First-principles data

compound; symmetry; functional; result; measured
A15 Zr₃Sn; Pm3̄n; DFT-LDA; mean atomic volume 21 Å³ per atom; volume 22.31 Å³/atom (diffraction)
antifluorite diiridium phosphide; -; r2SCAN meta-GGA; "mean density of states in a window of roughly ±0.2 eV centred on EF 0.267 states/eV per atom; average Fermi velocity 10.99 10⁵ m/s"; -
monoclinic Sr₄MnFeO₆; Cc; PBE+U; "unit cell dimension a 5.599 Å; lattice parameter b 11.19 Å; c-axis lattice parameter 12.25 Å; β angle of the conventional unit cell 94.90 degrees"; -
monoclinic Ca₆AuMg; C2/m; GGA-PBE; mean atomic volume 35 Å³ per atom; -